- GaZnPdRh(110) (space group P4mm), 12.9 Å thick: TASK WF 4.53 eV
- magnesium metaniobate (space group P21/c): BLYP calculated widest gap in the density of states around EF 3.057 eV, calculated E_LUMO − E_HOMO 3.057 eV [measured: MgNb2O6 (Pbcn): optical gap 4.2 eV (single crystal, 15 K, optical absorption edge)]